Within DFT-r2SCAN, TaW2Ti (Imm2) is found to have a volume of 16.5 Å³/atom.
Hf₂S₃Se₃Ti (#1) was studied in vdW-DF2, where its formation energy equals -1.47 eV/atom.
CaMg2Ag3 (P4/mmm) was studied in MACE-MPA-0 (machine-learned potential), where its formation energy equals -0.26 eV/atom.
HfSiO4 (I41/amd) (+1.5% uniaxial strain along [001]) was studied in SCAN+rVV10, where its volume equals 10.6 Å³/atom. In the lab, unstrained HfSiO4 (I41/amd) shows a volume of 10.73 Å³/atom (diffraction).
BaCd₂S₃ (#71) (on the lattice of BaSr2S3) was studied in DFT (LDA), where its lowest optical phonon at the zone centre (negative if imaginary) equals -161.6 cm⁻¹.
infinite-layer CuO₂Sr (+0.75% uniaxial strain along [100]) was studied in mBEEF, where its computed band gap equals 0.00 eV. As measured, unstrained CuO2Sr (phase not stated) has an optical gap of 1.8 eV (charge-transfer gap).
Within DFT (LDA), InMg₃Pd₃ (#166) is found to have a formation energy of -0.62 eV/atom.
CoLaP (#109) (+0.8% biaxial strain in the (001) plane) was studied in DFT (LDA), where its volume equals 18.1 Å³/atom.
Be₂HgMgTe₄ (#156) was studied in rSCAN (remark: doubtful: it includes the strain energy of another functional's geometry), where its formation energy equals -0.45 eV/atom.
Within HSEsol, FeTa₅ (#123) (-2.4% biaxial strain in the (100) plane) is found to have a density of states within about 0.2 eV of the Fermi level of 0.756 states/eV per atom, a spin polarisation near the Fermi level of 7.79 %, a largest spin moment on one atom of 2.300 μB, an energy relative to the unstrained cell of 18.72 meV/atom and a mean in-plane stress, positive in tension of -7.516 GPa.
In2GeS (I-42d) was studied in DFT-HSE06, where its formation energy equals -0.29 eV/atom.
AgTeTl (#62) was studied in B1WC, where its computed band gap equals 1.29 eV.
Cs2NaInBr6 (Fm-3m) was studied in sX-LDA, where its computed smallest direct gap equals 2.664 eV.
Within DFT-r2SCAN, Cd₅Mg₃S₅Te₃ (#156) (on the lattice of Mg3Zn5S5Te3) is found to have a mean distance to the nearest neighbour of 2.480 Å and a mean distance from the Cd site to its 4 nearest neighbours of 2.543 Å.
HgMg₃O₄ (#187) was studied in SevenNet-l3i5 (machine-learned potential), where its elastic constant C44 equals 52.69 GPa and its Poisson's ratio (Hill average) equals 0.411.
MnTa₂Ti₃ (#166) was studied in AM05, where its density of states within about 0.2 eV of the Fermi level equals 0.860 states/eV per atom.
Cs₂I₆LuNa (#225) was studied in N12, where its bulk modulus equals 12 GPa.
Within DD-r²SCANH, BiMgO₃ (#146) is found to have a computed smallest direct gap of 3.192 eV.
Within DFT-r2SCAN, As₂BeCs₂Rb₂ (#166) is found to have a formation energy of -0.55 eV/atom.
Fe₃Ge₂Sn (#191) was studied in MS0, where its volume equals 15.3 Å³/atom.
Within DFT-r2SCAN, O₄Sc₂Sr (#62) (remark: without LO-TO splitting) is found to have a highest zone-center phonon of 645 cm-1.
Within vdW-DF-cx, InRh₂Zn (#225) is found to have a density of states within about 0.2 eV of the Fermi level of 0.329 states/eV per atom.
Within DFT-PBEsol, S₃Te₂Zn₅ (#5) (+3% uniaxial strain along [010], other dimensions held) (remark: without LO-TO splitting) is found to have a highest zone-center phonon of 298 cm-1.
Within DFT-r2SCAN, Al₄TaTi₃ (#12) is found to have a formation energy of -0.42 eV/atom.
MgO₆Ta₂ (#12) was studied in SevenNet-0 (machine-learned potential), where its lowest optical phonon at the zone centre (negative if imaginary) equals -76.26 cm⁻¹.
Within DFT-PBEsol, CdPt₃ (#221) (-0.8% biaxial strain in the (001) plane) (remark: without LO-TO splitting) is found to have a highest zone-center phonon of 197 cm-1.
BiInSb2Te6 (Imm2) was studied in DFT-r2SCAN, where its shear modulus (Hill average) equals 11.89 GPa, its Young's modulus (Hill average) equals 32.70 GPa, its Poisson's ratio (Hill average) equals 0.375, its longitudinal speed of sound in a polycrystal equals 2.951 km/s, its transverse speed of sound in a polycrystal equals 1.320 km/s and its elastic Debye temperature equals 139.0 K.
Within DFT-HSE06, Ga₂MnO₂S₂ (#5) (remark: not the ground state) is found to have a mean distance from S to its 3 nearest neighbours of 2.339 Å and a mean distance from O to its 3 nearest neighbours of 1.943 Å.
Within DFT-r2SCAN, Ag₂S₄TiZn (#82) is found to have a static dielectric constant of 11.2.
thortveitite-type Ge₂In₂O₇ (+2.4% shear strain between [100] and [010]) was studied in SCAN+rVV10, where its computed band gap equals 2.63 eV. When unstrained Ge2In2O7 (C2/m) is measured, the band gap is 4.43 eV.
AlIn₄N₄Sb (#160) was studied in PET-OMat-S (machine-learned potential), where its volume equals 18.3 Å³/atom.
OS₃Si₂ (#5) was studied in evGW@r²SCAN, where its computed band gap equals 5.85 eV.